Calculated properties

With r2SCAN+rVV10, we obtain for RbLiHPO3 in No. 5 a mean atomic volume of 13.5 Å³/atom.
With DFT (r2SCAN), we obtain for Fe3Co2Ga3 in No. 160 a mean atomic volume of 12.1 Å³/atom.
With DFT (r2SCAN), we obtain for TiV5C4 in No. 12 a mean atomic volume of 10.5 Å³/atom.
Calculations on hexagonal WC in No. 187 with DFT (r2SCAN) yield a mean atomic volume of 10.4 Å³/atom. Experimentally, WC (P-6m2) has a volume of 10.38 Å³/atom (300 K, diffraction).